Comparing methods with experiment: volume

### K2NbF7 (P21/c)
| source | value | notes |
|---|---|---|
| r2SCAN | 15.55 Å³/atom | calculated |
| experiment | 15.75 Å³/atom | diffraction |

### NdCoB5O10 (P21/c)
| source | value | notes |
|---|---|---|
| r²SCAN+U | 9.2 Å³/atom | calculated |
| experiment | 9.17 Å³/atom | diffraction |

### LiCa2Si3 (Pnnm)
| source | value | notes |
|---|---|---|
| r2SCAN | 21.5 Å³/atom | calculated |
| experiment | 21.59 Å³/atom | diffraction |

### C12H28N12O2 (P-1)
| source | value | notes |
|---|---|---|
| r²SCAN+rVV10 | 8.06 Å³/atom | calculated |
| experiment | 8.55 Å³/atom | 173 K, diffraction |

### CrB4 (Immm)
| source | value | notes |
|---|---|---|
| HSE06 | 7.234 Å³/atom | calculated |
| r2SCAN | 7.36 Å³/atom | calculated |
| PBEsol | 7.277 Å³/atom | calculated |
| experiment | 7.45 Å³/atom | diffraction |

### LiSrSbS3 (P21/c)
| source | value | notes |
|---|---|---|
| PET-OMat-S (machine-learned potential) | 25.03 Å³/atom | calculated |
| r2SCAN | 24.72 Å³/atom | calculated |
| PBE | 25.01 Å³/atom | calculated |
| experiment | 24.18 Å³/atom | 296 K, diffraction |

### CaB8O11(OH)4 (P21)
| source | value | notes |
|---|---|---|
| r2SCAN | 10.28 Å³/atom | calculated |
| experiment | 10.31 Å³/atom | 120 K, diffraction |

### YbAuSb (P63mc)
| source | value | notes |
|---|---|---|
| SevenNet-l3i5 (machine-learned potential) | 24.52 Å³/atom | calculated |
| PBEsol | 23.16 Å³/atom | calculated |
| r2SCAN | 24.08 Å³/atom | calculated |
| experiment | 23.99 Å³/atom | diffraction |
| experiment | 22.87 Å³/atom | diffraction |

### RbSmSe2 (R-3m)
| source | value | notes |
|---|---|---|
| PBEsol | 31.18 Å³/atom | calculated |
| r2SCAN | 32.58 Å³/atom | calculated |
| PBE | 32.41 Å³/atom | calculated |
| experiment | 31.26 Å³/atom | 153 K, diffraction |

### Cs3Mo2Br9 (P63/mmc)
| source | value | notes |
|---|---|---|
| r²SCAN+rVV10 | 32.75 Å³/atom | calculated |
| r²SCAN+U+rVV10 | 33.52 Å³/atom | calculated |
| experiment | 33.06 Å³/atom | diffraction |
| experiment | 33.18 Å³/atom | diffraction |

### C5H14AsF3O2P2 (P-1)
| source | value | notes |
|---|---|---|
| r²SCAN+rVV10 | 9.39 Å³/atom | calculated |
| experiment | 9.89 Å³/atom | 120 K, diffraction |

### C6H6N2O2 (P21/c)
| source | value | notes |
|---|---|---|
| r²SCAN+rVV10 | 8.92 Å³/atom | calculated |
| experiment | 8.98 Å³/atom | 100 K, diffraction |
| experiment | 9.68 Å³/atom | diffraction |
| experiment | 9.77 Å³/atom | 298 K, diffraction |